DFT results

| Formula | Symmetry | System | Functional | Remark | Result | experimental value |
|---|---|---|---|---|---|---|
| Al2InGa5As7Sb | Pm | - | HSE06 hybrid DFT | - | calculated minimum direct band gap 0.421 eV | - |
| LaY5Sb6 | C2/m | +4.5% shear strain between [100] and [010] | LDA (VWN) | - | DOS within ~0.4 eV of EF 0.176 states/eV per atom | - |
| ZnHfO3 | R3c | - | PET-OMat-S (machine-learned potential) | - | modulus of rigidity (Hill average) 77.54 GPa; E_VRH 199.7 GPa; elastic constant C11 276.3 GPa; elastic constant C12 114.6 GPa; elastic constant C13 100.6 GPa; elastic constant C33 235.4 GPa | - |
| CaB6 | Pm-3m | - | r2SCAN meta-GGA | - | longitudinal sound velocity vl (polycrystalline) 10.65 km s⁻¹; isotropic aggregate VS 6.147 km s⁻¹; Debye characteristic temperature from elastic data 939.1 K | Debye temperature 700 K (diffraction, x-ray) |
| Sc4Si2N | I4/mmm | - | DFT (PBEsol) | - | formation energy per atom -1.09 eV per atom | - |
| AgCu4NiIn2 | Pm | - | PET-OMat-S (machine-learned potential) | without LO-TO splitting | maximum zone-center phonon frequency (no LO-TO splitting) 205 cm⁻¹ | - |
| MnPtPd2 | P4/mmm | - | SevenNet-l3i5 (machine-learned potential) | - | volume per atom 15.2 Å³ per atom | - |
| Cs2AuBi | Cmcm | - | DFT (PBEsol) | - | volume per atom 42.3 Å³ per atom | - |
| Nb4LiAlC2 | P-6m2 | lattice fixed to that of Nb4ZnAlC2 | DFT (PBEsol) | - | reflectance at 589 nm 43.02 %; real part of the complex refractive index at 589 nm 3.184; extinction coefficient κ (λ = 589 nm) 2.201; real part of the complex refractive index at 193 nm 1.865; extinction coefficient κ (λ = 193 nm) 2.080 | - |
| C4H10Br2CuN10 | P-1 | - | r2SCAN+D3(BJ) | - | formation energy per atom -0.09 eV per atom | - |
| chrysene (C18H12) | - | under 1 GPa pressure | r2SCAN+D3(BJ) | - | me* 1.10 m_e | - |
| Hf3PdCoAgAl3 | P-6 | lattice fixed to that of Hf3PdCoCuAl3 | r2SCAN meta-GGA | - | calculated bandgap 0.00 eV | - |
| VPd5Si | P4/mmm | lattice fixed to that of TiPd5Si | LDA (VWN) | - | net spin moment 0.19 μ_B/atom | - |
| B8P6SbAs | Amm2 | -3.6% axial strain in the [001] direction | HSE06 hybrid DFT | - | calculated bandgap 1.20 eV | - |
| LaAu4Sn3 | P4/mmm | - | BLYP | doubtful: it includes the strain energy of another functional's geometry | formation energy per atom -0.19 eV per atom | - |
| Ba2SO | C2/m | P2/m order with 25% unlike pairs | HSE06 hybrid DFT | doubtful: a label or description may not fit the structure that was computed | configurational energy (Pnnm ordering taken as zero) -14.67 meV/atom | - |
| WAl5 | R32 | (10-10) biaxial strain, ε = +1% | HSE06 hybrid DFT | - | calculated bandgap 0.00 eV | - |
| Pb5SnS6 | P2/m | under 3 GPa pressure | r2SCAN meta-GGA | - | length of lattice vector a 7.174 Å; lattice parameter b 4.141 Å; length of lattice vector c 10.14 Å; theoretical density 7.424 g/cm3; mean nearest-neighbour (NN) spacing 2.912 Å; shortest S–neighbor distance in the first coordination shell 2.884 Å | - |
| Sn3Br4I2 | P-3m1 | (0001) biaxial strain, ε = +2% | MGGAC | - | calculated minimum direct band gap 2.383 eV | - |
| TaAg2 | Immm | - | LAK | - | ⟨vF⟩ 5.676 10⁵ m/s | - |
| Sr2LuInTe4 | P2/m | at 1 GPa | HSE06 hybrid DFT | - | calculated bandgap 0.25 eV | - |
| U3O8 | P-31m | - | r2SCAN meta-GGA | - | volume per atom 13.6 Å³ per atom | volume 15.12 Å³/atom (diffraction) |
| CrO | P42/mmc | (001) biaxial strain, ε = -1.6% | r2SCAN meta-GGA | - | volume per atom 11.4 Å³ per atom | - |
| LuHO2 | P21/m | - | HSEsol | - | calculated bandgap 5.47 eV | - |